With r²SCAN+U ΔSCF, scaled to measurement, we obtain for monoclinic ScSrLiN2 [P21/c] an estimated energy of Ce³⁺'s lowest 4f-5d absorption of 1.89 eV.
Calculations on B-type yttria with r²SCAN+U ΔSCF, scaled to measurement yield an estimated energy of Ce³⁺'s lowest 4f-5d absorption of 2.67 eV.
Calculations on trigonal Mg3Ba3Li2K4H18 [P-3m1] with r²SCAN+U ΔSCF, scaled to measurement (remark: in a strongly distorted host) yield an estimated energy of Ce³⁺'s lowest 4f-5d absorption of 2.35 eV.
With r²SCAN+U ΔSCF, scaled to measurement, we obtain for CaMgS2 [R-3m] an estimated energy of Ce³⁺'s lowest 4f-5d absorption of 2.69 eV.
Calculations on monoclinic Ca3Ba2Si2N6 [C2/c] with r²SCAN+U ΔSCF, scaled to measurement yield an estimated energy of Ce³⁺'s lowest 4f-5d absorption of 1.67 eV.
Calculations on CaLuScO4 [Pnma] with PBEsol ΔSCF, scaled to measurement yield an estimated energy of Ce³⁺'s lowest 4f-5d absorption of 2.66 eV.
Calculations on BaSrSiO4 [P212121] with r²SCAN+U ΔSCF, scaled to measurement yield an estimated energy of Ce³⁺'s lowest 4f-5d absorption of 3.55 eV.
With PBEsol ΔSCF, scaled to measurement, we obtain for Y2Si3O3N4 melilite an estimated energy of Ce³⁺'s lowest 4f-5d absorption of 2.84 eV.
Calculations on orthorhombic LuGdCaO4 [Pnma] with PBEsol ΔSCF, scaled to measurement yield an estimated energy of Ce³⁺'s lowest 4f-5d absorption of 2.36 eV.
Calculations on tetragonal AlGa2BaLiN4 [I4/m] with PBEsol ΔSCF, scaled to measurement yield an estimated energy of Ce³⁺'s lowest 4f-5d absorption of 2.10 eV.
With PBEsol ΔSCF, scaled to measurement, we obtain for triclinic YLaB2O6 [P-1] an estimated energy of Ce³⁺'s lowest 4f-5d absorption of 3.48 eV.
Calculations on monoclinic Sc2GdRb3O6 [C2/m] with r²SCAN+U ΔSCF, scaled to measurement yield an estimated energy of Ce³⁺'s lowest 4f-5d absorption of 1.96 eV.
With r²SCAN+U ΔSCF, scaled to measurement, we obtain for tetragonal Y3SiN4F [I4/mcm] an estimated energy of Ce³⁺'s lowest 4f-5d absorption of 1.95 eV.
With r²SCAN+U ΔSCF, scaled to measurement, we obtain for tetragonal AlSr3HO4 [I4/mcm] an estimated energy of Ce³⁺'s lowest 4f-5d absorption of 3.23 eV.
Calculations on monoclinic calcium thiosilicate [P21/m] with PBEsol ΔSCF, scaled to measurement yield an estimated energy of Ce³⁺'s lowest 4f-5d absorption of 3.02 eV.
With r²SCAN+U ΔSCF, scaled to measurement, we obtain for Cs2KLuH6 [Fm-3m] an estimated energy of Ce³⁺'s lowest 4f-5d absorption of 2.15 eV.
With r²SCAN+U ΔSCF, scaled to measurement, we obtain for tetragonal Al3BaLiN4 [P42/m] an estimated energy of Ce³⁺'s lowest 4f-5d absorption of 2.16 eV.
With r²SCAN+U ΔSCF, scaled to measurement, we obtain for Li2Sr2ScAlN4 [P21] an estimated energy of Ce³⁺'s lowest 4f-5d absorption of 1.83 eV.
With r²SCAN+U ΔSCF, scaled to measurement, we obtain for monoclinic Sr2CaB2O6 [C2/m] an estimated energy of Ce³⁺'s lowest 4f-5d absorption of 2.78 eV.
With PBEsol ΔSCF, scaled to measurement, we obtain for triclinic CaSr2Li2Na2Si2N6 [P1] an estimated energy of Ce³⁺'s lowest 4f-5d absorption of 2.51 eV.
With PBEsol ΔSCF, scaled to measurement, we obtain for orthorhombic lanthanum gadolinium oxide [Pnma] (site: Gd) an estimated energy of Ce³⁺'s lowest 4f-5d absorption of 2.71 eV.
With r²SCAN+U ΔSCF, scaled to measurement, we obtain for orthorhombic MgCaBa3Si2N6 [Fdd2] an estimated energy of Ce³⁺'s lowest 4f-5d absorption of 2.31 eV.
With PBEsol ΔSCF, scaled to measurement, we obtain for monoclinic Sr3Li4Si2N6 [C2/m] (site: Sr1) an estimated energy of Ce³⁺'s lowest 4f-5d absorption of 2.55 eV.
Calculations on orthorhombic Lu2OF4 [Pmc21] with r²SCAN+U ΔSCF, scaled to measurement yield an estimated energy of Ce³⁺'s lowest 4f-5d absorption of 3.99 eV.